{"formula": "TiAl3-type Pd3Ta", "experiment": "a = 3.88, c = 7.978 Å (diffraction)", "xc": "r2SCAN meta-GGA", "lattice constant a [Å]": 3.893, "lattice constant c [Å]": 8.012}
{"formula": "α-GeTe", "sg": "R3m", "experiment": "a = 4.17, c = 10.66 Å (rhombohedral)", "xc": "r2SCAN meta-GGA", "lattice constant a [Å]": 4.186}
{"formula": "Pt2TiS3Se3", "sg": "Cm, no. 8", "xc": "r2SCAN+D3(BJ)", "lattice constant a [Å]": 13.21, "lattice constant b [Å]": 3.568, "lattice constant c [Å]": 8.101}
{"formula": "NbTa2Sc3C6", "sg": "C2/m, no. 12", "xc": "r2SCAN meta-GGA", "lattice constant a [Å]": 5.536, "lattice constant b [Å]": 9.588, "lattice constant c [Å]": 5.612, "density [g/cm³]": 7.813, "mean distance to the nearest neighbour [Å]": 2.246, "β of the conventional cell [°]": 109.2}
{"formula": "In2NiPt3La2", "sg": "P3m1, no. 156", "xc": "r2SCAN meta-GGA", "lattice constant a [Å]": 4.591, "lattice constant c [Å]": 9.541}
{"formula": "VB3", "sg": "R-3m", "xc": "r2SCAN meta-GGA", "lattice constant a [Å]": 2.934, "lattice constant c [Å]": 24.96, "density [g/cm³]": 4.463, "mean distance to the nearest neighbour [Å]": 1.819, "shortest distance between two atoms [Å]": 1.694}
{"formula": "AlGa3PAs3", "sg": "P3m1, no. 156", "xc": "HSE06 hybrid DFT", "lattice constant a [Å]": 3.969, "lattice constant c [Å]": 13.07, "density [g/cm³]": 4.581, "mean distance to the nearest neighbour [Å]": 2.423, "shortest distance between two atoms [Å]": 2.379}
{"formula": "LaGaSbBi", "sg": "C222_1, no. 20", "xc": "r2SCAN meta-GGA", "lattice constant a [Å]": 4.462, "lattice constant b [Å]": 23.36, "lattice constant c [Å]": 4.471}
{"formula": "C15 Co2Ti", "experiment": "a = 6.704 Å (cubic)", "xc": "r2SCAN meta-GGA", "lattice constant a [Å]": 6.578}
{"formula": "GaInO3 II", "case": "Te replacing Ga, 7.14% Te-doped", "xc": "r2SCAN meta-GGA", "lattice constant a [Å]": 3.348, "lattice constant c [Å]": 12.10, "mean distance from the doped site to its 5 nearest neighbours [Å]": 2.093, "change in volume per atom [%]": 2.155}
{"formula": "Au4Ti3Zr", "sg": "P4mm, no. 99", "case": "Hf replacing Zr, 1 out of 4", "xc": "r2SCAN meta-GGA", "lattice constant a [Å]": 4.784, "lattice constant c [Å]": 6.152, "mean distance from the doped site to its 14 nearest neighbours [Å]": 3.039, "change in volume per atom [%]": -0.224}
{"formula": "Al7MgBa2", "sg": "P-4m2, no. 115", "xc": "r2SCAN meta-GGA", "lattice constant a [Å]": 4.593, "lattice constant c [Å]": 11.55}
{"formula": "BaSi6", "sg": "Cmcm, no. 63", "experiment": "a = 4.479, b = 10.368, c = 11.963 Å (293 K, diffraction, on the paper's own axes)", "xc": "r2SCAN meta-GGA", "lattice constant a [Å]": 4.484, "lattice constant b [Å]": 10.40, "lattice constant c [Å]": 12.04}
{"formula": "Al5Ba3", "sg": "P6_3/mmc, no. 194", "case": "In replacing Al (3-fold site), 1 out of 20", "xc": "r2SCAN meta-GGA", "lattice constant a [Å]": 6.040, "lattice constant c [Å]": 14.95, "mean distance from the doped site to its 3 nearest neighbours [Å]": 2.869, "change in volume per atom [%]": 0.698}
{"formula": "Ni4PdFe3", "sg": "Pmma, no. 51", "xc": "r2SCAN meta-GGA", "lattice constant a [Å]": 8.275, "lattice constant b [Å]": 5.122, "lattice constant c [Å]": 4.393}
{"formula": "AlWTaTi", "sg": "F-43m, no. 216", "case": "Sc replacing Ti, 1 out of 8", "xc": "r2SCAN meta-GGA", "lattice constant a [Å]": 6.414, "mean distance from the doped site to its 8 nearest neighbours [Å]": 2.817, "change in volume per atom [%]": 0.828}